DFT results

- BaSO₄ [No. 62]: HSE06+D3 modulus of elasticity in shear (isotropic) 20.9 GPa, aggregate Young's modulus 56.2 GPa, polycrystalline Poisson's ratio ν 0.344, elastic constant C11 99.8 GPa, elastic constant C12 53.8 GPa, elastic constant C13 36.0 GPa [experiment: shear modulus 22.3 GPa (barite, isotropic polycrystal average), Young's modulus 57.8 GPa (barite, polycrystal, natural massive barite), Poisson's ratio 0.33 (barite)]
- delafossite CoPdO₂: RPBE modulus of elasticity in shear (isotropic) 80.8 GPa, aggregate Young's modulus 211 GPa, polycrystalline Poisson's ratio ν 0.306, elastic constant C11 280 GPa, elastic constant C12 102 GPa, elastic constant C13 114 GPa
- α-NiS [No. 194]: HSEsol modulus of elasticity in shear (isotropic) 58.0 GPa, aggregate Young's modulus 150 GPa, polycrystalline Poisson's ratio ν 0.291, elastic constant C11 205 GPa, elastic constant C12 83.8 GPa, elastic constant C13 76.6 GPa
- hcp Cd: B3LYP modulus of elasticity in shear (isotropic) 13.7 GPa, aggregate Young's modulus 35.9 GPa, polycrystalline Poisson's ratio ν 0.313, elastic constant C11 71.7 GPa, elastic constant C12 39.8 GPa, elastic constant C13 18.5 GPa [experiment: shear modulus 24.8 GPa (single crystal, maximum over crystal directions), Young's modulus 50 GPa (hcp), Poisson's ratio 0.3 (293 K, isotropic solid), C11 121 GPa (hcp, single crystal), C12 41 GPa (hcp (Mg type), single crystal), C13 39.9 GPa (hcp, single crystal, 300 K, adiabatic)]
- dhcp La: optB86b-vdW modulus of elasticity in shear (isotropic) 17.8 GPa, aggregate Young's modulus 43.8 GPa, polycrystalline Poisson's ratio ν 0.233, elastic constant C11 53.3 GPa, elastic constant C12 19.5 GPa, elastic constant C13 10.3 GPa [experiment: shear modulus 14.9 GPa (dhcp), Young's modulus 38.4 GPa (low reliability), Poisson's ratio 0.28 (polycrystal, 295 K)]
- rutile-type ZnF₂: r2SCAN modulus of elasticity in shear (isotropic) 36.7 GPa, aggregate Young's modulus 99.6 GPa, polycrystalline Poisson's ratio ν 0.358, elastic constant C11 131 GPa, elastic constant C12 105 GPa, elastic constant C13 97.7 GPa [experiment: shear modulus 39.4 GPa, Poisson's ratio 0.334 (rutile, 296 K, Hill average from single-crystal elastic constants, ultrasonic pulse), C11 125.5 GPa, C12 91.8 GPa, C13 83 GPa]
- Os [No. 194]: r2SCAN+D4 modulus of elasticity in shear (isotropic) 285 GPa, aggregate Young's modulus 703 GPa, polycrystalline Poisson's ratio ν 0.232, elastic constant C11 800 GPa, elastic constant C12 244 GPa, elastic constant C13 238 GPa [experiment: shear modulus 275.2 GPa (single crystal, Hill average of measured single-crystal constants), Young's modulus 675.2 GPa (single crystal, Hill average of measured single-crystal constants), Poisson's ratio 0.25 (hcp), C11 749.5 GPa (single crystal, 300 K), C12 229.9 GPa (single crystal, 300 K), C13 217.8 GPa (single crystal, 300 K)]
- tiemannite (HgSe): r2SCAN modulus of elasticity in shear (isotropic) 13.7 GPa, aggregate Young's modulus 37.7 GPa, elastic constant C11 59.7 GPa, elastic constant C12 45.5 GPa, elastic constant C13 45.5 GPa, elastic constant C33 59.7 GPa [experiment: shear modulus 14.8 GPa (isotropic average of measured elastic constants), C11 59.5 GPa (single crystal, 298 K), C12 43.1 GPa (single crystal, 298 K)]
- C15 NbCr2 [Fd-3m]: r2SCAN+D3 modulus of elasticity in shear (isotropic) 64.5 GPa, aggregate Young's modulus 178 GPa, polycrystalline Poisson's ratio ν 0.381, elastic constant C11 318 GPa, elastic constant C12 215 GPa, elastic constant C13 215 GPa [experiment: shear modulus 79.6 GPa (experiment quoted from Chu et al. 1995), Young's modulus 214.8 GPa (experiment quoted from Thoma et al. 1997), Poisson's ratio 0.34 (experiment quoted from Chu et al. 1995)]
- tetragonal zircon BiVO₄ [No. 141]: PBEsol modulus of elasticity in shear (isotropic) 36.8 GPa, aggregate Young's modulus 100 GPa, polycrystalline Poisson's ratio ν 0.362, elastic constant C11 198 GPa, elastic constant C12 44.7 GPa, elastic constant C13 89.0 GPa
- goslarite (ZnSO₄·7H₂O): rev-vdW-DF2 modulus of elasticity in shear (isotropic) 11.8 GPa, aggregate Young's modulus 31.1 GPa, polycrystalline Poisson's ratio ν 0.315, elastic constant C11 40.8 GPa, elastic constant C12 22.5 GPa, elastic constant C13 22.2 GPa
- orthorhombic perovskite NaMnF₃: optB86b-vdW modulus of elasticity in shear (isotropic) 26.2 GPa, aggregate Young's modulus 69.3 GPa, polycrystalline Poisson's ratio ν 0.321, elastic constant C11 118 GPa, elastic constant C12 44.8 GPa, elastic constant C13 54.0 GPa
- α-GaN: r2SCAN modulus of elasticity in shear (isotropic) 112 GPa, aggregate Young's modulus 280 GPa, polycrystalline Poisson's ratio ν 0.253, elastic constant C11 347 GPa, elastic constant C12 122 GPa, elastic constant C13 91.9 GPa [experiment: shear modulus 120 GPa (isotropic average), Young's modulus 290 GPa, Poisson's ratio 0.23 (wurtzite), C11 390 GPa (wurtzite, single crystal, bulk), C12 145 GPa (wurtzite), C13 106 GPa (wurtzite)]
- auricupride (Cu₃Au): r2SCAN+rVV10 modulus of elasticity in shear (isotropic) 55.4 GPa, aggregate Young's modulus 150 GPa, polycrystalline Poisson's ratio ν 0.354, elastic constant C11 213 GPa, elastic constant C12 149 GPa, elastic constant C13 149 GPa [experiment: C11 187 GPa (L1_2, single crystal, 298 K), C12 138.3 GPa (single crystal); Cu3Au (fcc, Fm-3m): Young's modulus 114.74 GPa (polycrystal)]
- NaBrO₃ [No. 198]: HSE06+D3 modulus of elasticity in shear (isotropic) 20.2 GPa, aggregate Young's modulus 50.7 GPa, polycrystalline Poisson's ratio ν 0.253, elastic constant C11 65.7 GPa, elastic constant C12 18.4 GPa, elastic constant C13 18.4 GPa [experiment: shear modulus 16.69 GPa (cubic, single crystal, 300 K, Hill average of single-crystal constants, adiabatic, ultrasonic pulse), Poisson's ratio 0.265 (cubic, single crystal, 298 K, Hill average of single-crystal constants, adiabatic, ultrasonic pulse), C11 55.7 GPa (single crystal, 298 K, ultrasonic), C12 17.05 GPa (298 K, ultrasonic pulse superposition)]
- cubanite (CuFe₂S₃) [No. 62]: PBE0 modulus of elasticity in shear (isotropic) 23.5 GPa, aggregate Young's modulus 62.9 GPa, polycrystalline Poisson's ratio ν 0.338, elastic constant C11 97.2 GPa, elastic constant C12 41.6 GPa, elastic constant C13 44.8 GPa